Computed values

Calculations on an atomically thin sheet of Cr1 Nb1 S1 Se3 with HSEsol yield a computed energy gap of 0.0 eV.

With optB86b-vdW, we obtain for the (010) surface plane of Ge1 Ni2 Si1 (P21/m) (5.1 Å film) a computed energy gap of 0.0 eV.

With LDA, we obtain for the (11-20) surface plane of La1 Nd1 O3 (P3m1) (3.8 Å film) (remark: doubtful: the gap is so narrow that the bands may be crossed or inverted) a computed energy gap of 0.1 eV.

With HSE06@PBE, we obtain for the (001) surface plane of low cristobalite (silica) (8.8 Å film) a computed energy gap of 5.5 eV. When bulk SiO2 (amorphous, fused silica) is measured, the band gap is 8.9 eV.

With HSE06@PBE, we obtain for the (100) surface of anatase HfO2 (I41/amd) (8.0 Å film) a computed energy gap of 6.0 eV. When bulk HfO2 (phase not stated) is measured, the band gap is 5.6 eV.

Calculations on a (100) film of In2NP (about 8 Å thick (on the ordered crystal's own axes)) with HSEsol yield a computed energy gap of 1.6 eV.

With HSE06@PBE, we obtain for the (010) surface plane of Ge1 O4 Si1 (P21/c) (8.6 Å film) a computed energy gap of 4.9 eV.

With GW (G₀W₀@PBE), we obtain for zinc-blende indium phosphide a computed energy gap of 1.1 eV. Measurements on it find a band gap of 1.35 eV (cubic (-43m)).

Calculations on an atomically thin sheet of Mo1 S3 Se3 W2 (Cm) (2 layers) with HSE06@PBE yield a computed energy gap of 1.8 eV.

With r²SCAN+rVV10, we obtain for rock-salt AgCl (Fm-3m) a computed energy gap of 1.4 eV. As measured, it has a band gap of 3.25 eV (NaCl structure, indirect, at low temperature).

Calculations on Cu1 Ga1 Sb2 Se5 (P3m1) with PBE+D3(BJ) yield a computed energy gap of 0.0 eV.

With r²SCAN+D4, we obtain for the (001) surface plane of aurostibite (gold diantimonide) (6.8 Å film) a computed energy gap of 0.0 eV. Experimentally, bulk AuSb2 (Pa-3) has a band gap of 0 eV (a metal, no gap).

With PBEsol, we obtain for the (0001) surface plane of hexagonal rubidium antimonide (P63/mmc) (5.6 Å film) a computed energy gap of 0.4 eV. Experimentally, Rb3Sb (cubic, Li3Bi type, Fm-3m) has a band gap of 1.0 eV (p-type).

With HSE06@PBE, we obtain for the (0001) surface plane of quartz-type germanium dioxide (5.7 Å film) a computed energy gap of 3.6 eV. Measurements on bulk GeO2 (hexagonal, quartz type, P3121) find a band gap of 6.6 eV.

Calculations on Ga1 O3 Sc1 (R3c) with HSE06 yield a computed energy gap of 5.7 eV.

With WC, we obtain for the (001) surface plane of fcc cobalt (10.4 Å film) a computed energy gap of 0.0 eV. Measurements on bulk Co (A1, Fm-3m) find a band gap of 0 eV (metallic, no gap).

Calculations on the (110) surface plane of cubic zinc telluride (8.7 Å film) with PBE yield a computed energy gap of 1.7 eV. In the lab, bulk ZnTe (zincblende, F-43m) shows a band gap of 2.28 eV (300 K).

With HSE06@PBE, we obtain for the (001) surface plane of germanium (Cmcm) (6.6 Å film, hydrogen-capped) (remark: doubtful: the k-points may have missed a band edge, or a crossing of bands) a computed energy gap of 1.2 eV.

Calculations on Bi2 Ge1 Te4 (R-3m) with HSE06 yield a computed energy gap of 0.9 eV. Measurements on it find a band gap of 0.18 eV.

Calculations on Bi2 Sb2 Se3 Te3 (Pm) with HSEsol yield a computed energy gap of 0.6 eV.

With LAK, we obtain for C2 Hf2 N1 Zr1 (C2/m) a computed energy gap of 0.0 eV.

With optB88-vdW, we obtain for Hf1 O8 Ta1 W2 (P-1) a computed energy gap of 0.0 eV.

Calculations on scandium aluminate (R3c) with PBE yield a computed energy gap of 4.8 eV.

With PBE, we obtain for HfSiO4 (P21/m) a computed energy gap of 4.7 eV. In experiments on HfSiO4 (amorphous), the band gap is 6.0 eV.

Calculations on Ge1 Sb2 Se4 (R3m) with PBE+D2 yield a computed energy gap of 0.3 eV.

Calculations on the (010) surface plane of Ba6 Ge1 I4 Si1 (Fdd2) (7.1 Å film) with HSE06@PBE yield a computed energy gap of 1.0 eV.

With PBE, we obtain for the (110) surface of Mn2NiAg (P4/mmm) (8.1 Å film) a computed energy gap of 0.0 eV.

Calculations on Pb6 S5 Se1 (C2/m) with HSE06@PBE yield a computed energy gap of 0.6 eV.

With PBE, we obtain for the (100) surface plane of lautite (CuAsS) (11.3 Å film) a computed energy gap of 0.2 eV.

With SCAN, we obtain for the (100) surface plane of As1 Ga3 Sb2 (I-4m2) (4.2 Å film) a computed energy gap of 0.8 eV.

With PBE+D3(BJ), we obtain for an atomically thin sheet of Cd1 Mo1 O6 Te1 (P-421m) (2 layers) a computed energy gap of 3.1 eV. In the lab, bulk Cd1 Mo1 O6 Te1 (tetragonal, P-421m) shows a band gap of 3.59 eV.

With LDA (VWN), we obtain for cubic SrF2 (Fm-3m) a computed energy gap of 6.6 eV.